Computed values

* Mn3Co3Ni2 in Immm: r²SCAN (remark: doubtful; without LO-TO splitting) ω_max(Γ) 308 cm⁻¹
* CdAl₄As₂P₂S in #6: HSE06 shortest As–neighbor distance in the first coordination shell 2.441 Å, longest As–neighbour distance in the first coordination sphere 2.572 Å
* Cd₂HgSnTe₄ in #1: SCAN+rVV10 me* 0.15 m_0
* YZr2Rh4Zn in R-3m: MACE-MPA-0 (machine-learned potential) E_form -0.74 eV per atom
* OsGaO4 in P21/c: r²SCAN mean bond length between the Os site and its 6 nearest neighbours 1.951 Å
* thiourea phase V (CH₄N₂S): DD-RSH-CAM calculated minimum direct band gap 6.357 eV
* ordered Zr₀.₅Ti₂.₅N₄ in #65: MACE-MPA-0 (machine-learned potential) mean atomic volume 10.9 Å³/atom
* Sr₂PtAg in #160: HSE06 density of states within about 0.2 eV of the Fermi energy 0.573 states/eV per atom
* Zr4Au4AlGa3 in P-43m, +3% uniaxial strain along [001], other dimensions held: PET-OMat-S (machine-learned potential) strain energy 9.399 meV per atom, σ (uniaxial, tension positive) 4.644 GPa
* Fe₂Ni₉Pb in #123: PBEsol+SOC density of states within about 0.4 eV of the Fermi energy 0.851 states/eV per atom, max. atomic spin moment ms 2.878 μB, maximum magnitude of the site-projected orbital moment 0.053 μB
* 1T-NbSe₂: r2SCAN+D3(BJ) unit-cell parameter a 3.483 Å, lattice constant c 6.248 Å, calculated density 6.345 g/cm^3, average nearest-neighbor distance ⟨dNN⟩ 2.599 Å, shortest Nb–X distance (X any atom) 2.599 Å; vs measured: a = 3.53, c = 6.29 Å (CdI2 type, listed with 1050 C); NbSe2 (P63/mmc): density 6.3 g/cm³
* CaFeRhP₂ in #5: PET-OMat-S (machine-learned potential) polycrystalline shear wave velocity 3.504 km s⁻¹, θD from the mean sound velocity 463.1 K
* Al₅BNP₃As₂ in #6, +2% (100) biaxial strain, out-of-plane dimension fixed: revTPSS (remark: doubtful: the gap is so narrow that the bands may be crossed or inverted) calculated E_gap 0.10 eV
* CsTlZn₂P₂ in #164: PET-OMat-S (machine-learned potential) bulk modulus 37 GPa
* VAl₄ in #87: PBEsol calculated density 3.538 g/cm^3, average nearest-neighbor distance ⟨dNN⟩ 2.652 Å, unit-cell parameter a 6.372 Å, lattice constant c 3.672 Å, mean bond length between the V site and its 12 nearest neighbours 2.745 Å
* K2NaGeOF5 in I4mm, +0.75% biaxial strain in the (110) plane: PBEsol directional harmonic mean hole mass ⟨1/mh*⟩⁻¹ 2.532 m_0, strain energy 0.125 meV per atom, mean in-plane stress (negative in compression) 0.640 GPa
* Mn₃Ga in #25: HSE06 mean atomic volume 16.7 Å³/atom
* ordered GaTe₀.₅S₀.₅ in #164, P-3m1 configuration, 0% heteroatomic pairs: rev-vdW-DF2 mean atomic volume 26.1 Å³/atom
* CoNi₁₂Au₃ in #123: r²SCAN density of states within about 0.4 eV of the Fermi energy 1.165 states/eV per atom, spin polarisation in the vicinity of the Fermi level -73.40 %, max. atomic spin moment ms 2.126 μB
* BaMoWO₆ in #162: SevenNet-l3i5 (machine-learned potential) ω_max(Γ) of the simulation cell 782.7 cm⁻¹, energy difference ΔE with respect to the P312 ordered configuration 28.12 meV per atom
* ordered AsSbSe₁.₅Te₁.₅ in #44: r²SCAN mean atomic volume 27.5 Å³/atom
* HRhS2 in Pmn21: r2SCAN+D3(BJ) calculated minimum direct band gap 0.665 eV
* ordered CuZn₀.₅Cd₀.₅GaS₃ in #1, -2.4% isotropic strain within the (001) plane: DD-RSH-CAM calculated E_gap 2.25 eV
* SrNiPdSi in #186: PBEsol mean atomic volume 19.4 Å³/atom
* InGa3Al4N8 in P3m1, +0.75% uniaxial strain along [0001]: EV93 me* 0.33 m_0
* RhPS in #31: PBEsol E_form -0.81 eV per atom
* Ge₆PbSe₈ in #148: r2SCAN+rVV10 E_form -0.16 eV per atom
* delafossite LaCuO₂ in #166, -0.8% isotropic strain within the (10-10) plane: PET-OMat-S (machine-learned potential) mean atomic volume 18.1 Å³/atom; vs measured: unstrained LaCuO2 (R-3m): volume 18.10 Å³/atom (diffraction)
* InGaAl₄Sb₂As₄ in #12: vdW-DF-cx calculated E_gap 0.00 eV
* Y₃GaSe₄S₂ in #1, +2.4% isotropic strain within the (001) plane: PBEsol mean atomic volume 24.8 Å³/atom
* Co2NiIn3 in I4/mmm, I4/mmm order with 56% unlike pairs: r²SCAN calculated E_gap 0.00 eV
* ZnMoN2 in P63mc: RPA@r2SCAN E_form -0.32 eV per atom